Formula & Symmetry & Case & Functional & Remark & Result & observed \\
\hline
Cd$_6$Se$_3$TeS$_2$ & No. 157 & - & DFT (PBEsol) & - & m$_e$* 0.07 m_e & - \\
magnesium hexafluorostannate & No. 225 & - & DFT-LDA & - & cell volume per atom 15 Å3/atom & - \\
NbAlPb$_2$O$_6$ & No. 87 & - & HSE06 hybrid DFT & - & bulk modulus K 189 GPa & - \\
CaLiAs & No. 194 & lattice parameters set to LiSrAs values & GW (G0W0@HSE06) & - & calculated minimum direct band gap 2.095 eV & - \\
AgHf$_5$ & No. 123 & - & MACE-MPA-0 (machine-learned potential) & - & cell volume per atom 21 Å3/atom & - \\
AlPt$_3$ & No. 221 & - & vdW-DF2 & without LO-TO splitting & top zone-centre optical mode 177 cm^-1 & - \\
NiSc$_2$Mg$_2$ & No. 69 & - & DFT (PBEsol) & doubtful: the k-mesh, or the interpolation on it, may be too coarse & cell volume per atom 20 Å3/atom & - \\
InLiCs$_2$Cl$_6$ & No. 164 & - & HSE06+BSE & - & E$_B$ of the lowest-lying direct exciton 1.278 eV; first bright exciton energy E$_X$ 4.187 eV; index of refraction n at a wavelength of 589 nm accounting for electron-hole attraction 1.834 & - \\
SnPb$_2$MgTe$_3$S & No. 6 & - & optB86b-vdW & doubtful: it includes the strain energy of another functional's geometry & formation enthalpy -0.5 eV per atom & - \\
corundum-type divanadium trioxide & - & -3.6% biaxial strain in (10$\bar{1}$0), no Poisson relaxation & OFR2 & - & magnetization M 0.5 μB per atom & - \\
ZrAgGa2 & P4/mmm & at 3 GPa & r2SCAN meta-GGA & - & cell volume per atom 17 Å3/atom & - \\
WTlLu$_5$O$_{12}$ & No. 1 & - & HSE06 hybrid DFT & - & calculated minimum direct band gap 4.105 eV & - \\
Ni4Au & C2/m & - & HSE06 hybrid DFT & doubtful: the cell isn't fully relaxed & density of states N(E) averaged over approximately E$_F$ ± 0.4 eV 0.360 states/eV per atom; degree of spin polarisation around E$_F$ -40.53 %; maximum atom-resolved spin moment 0.983 μ_B & - \\
BiTaLi$_2$O$_6$ & No. 146 & biaxially strained by +1.5% in the (0001) plane & r2SCAN meta-GGA & - & calculated minimum direct band gap 2.233 eV & - \\
VNbB$_8$ & No. 12 & - & PET-MAD-S 1.6 (machine-learned potential) & - & modulus of rigidity (Hill average) 244.5 GPa; aggregate Young's modulus Y (VRH) 555.9 GPa; maximum phonon frequency at Γ (simulation cell) 945.9 cm^-1; E$_{mix}$ (ref. VB$_4$ and NbB$_4$, both Immm) 42.35 meV/atom; ν$_{VRH}$ 0.137; speed of sound (longitudinal, polycrystalline) 11.27 km/s & - \\
AlCuPdIr & No. 216 & +0.5% uniaxial strain parallel to [110] & r2SCAN meta-GGA & without LO-TO splitting & top zone-centre optical mode 298 cm^-1 & - \\
sodium bismuth disulfide & No. 6 & - & DFT-LDA & doubtful: it includes the strain energy of another functional's geometry & formation enthalpy -0.8 eV per atom & - \\
Au3N & Pm-3m & - & DFT (PBEsol) & - & bulk modulus K 120 GPa & - \\
In3AlP3Sb & Cm & - & r2SCAN meta-GGA & - & calculated minimum direct band gap 0.469 eV & - \\
FePtCa$_2$N & No. 123 & - & HSE06 hybrid DFT & - & magnetization M 0.6 μB per atom & - \\
WScN$_3$ & No. 11 & lattice parameters set to YWN$_3$ values & r2SCAN meta-GGA & - & calculated minimum direct band gap 1.706 eV & - \\
W$_2$TaB$_6$ & No. 166 & - & DFT (PBEsol) & - & formation enthalpy -0.3 eV per atom & - \\
CaY2Cu & P4/mmm & - & DFT (PBEsol) & - & cell volume per atom 28 Å3/atom & - \\
tetragonal BaTiO3 & P4mm & -1.6% biaxial strain in the (110) plane & HSE06 hybrid DFT & - & calculated energy gap 3.3 eV & unstrained BaTiO3 (P4mm): band gap = 3.15 eV \\
In$_3$AuCu$_2$Pd$_3$Hf$_3$ & No. 44 & - & DFT-LDA & doubtful: it includes the strain energy of another functional's geometry & formation enthalpy -0.5 eV per atom & - \\
FeCo$_2$ & No. 15 & uniaxial [010] strain of +2.4%, laterally clamped & DFT (PBEsol) & - & mean nearest-neighbor separation 2.435 Å; minimum distance from Co to its nearest neighbors 2.434 Å; longest Co bond length in the first coordination shell 2.564 Å & - \\
InSc$_2$Lu$_2$N$_5$ & No. 160 & - & PET-OMat-S (machine-learned potential) & - & formation enthalpy -1.5 eV per atom & - \\
IrMo$_3$ & No. 223 & - & DFT (PBEsol) & - & density of states N(E) averaged over approximately E$_F$ ± 0.2 eV 1.166 states/eV per atom; modulus of rigidity (Hill average) 119.3 GPa; aggregate Young's modulus Y (VRH) 316.8 GPa; C$_{11}$ 546.0 GPa; C$_{12}$ 187.9 GPa; C$_{44}$ 90.37 GPa & - \\
h-boron nitride & No. 194 & -1.5% uniaxial strain parallel to [1$\bar{1}$00] & DFT-LDA & - & cell volume per atom 9 Å3/atom & unstrained BN (P63/mmc): volume = 9.04 Å³/atom (diffraction) \\
Cu$_2$Au$_3$ & No. 71 & - & r2SCAN meta-GGA & - & calculated energy gap 0.0 eV & - \\
Hg$_4$SSe$_3$ & No. 115 & - & DFT (PBEsol) & without LO-TO splitting & top zone-centre optical mode 230 cm^-1 & - \\
Zn$_3$MgSe$_3$Te & No. 156 & - & MACE-MPA-0 (machine-learned potential) & - & lowest optical phonon frequency at Γ (imaginary shown as negative) 36.67 cm^-1 & - \\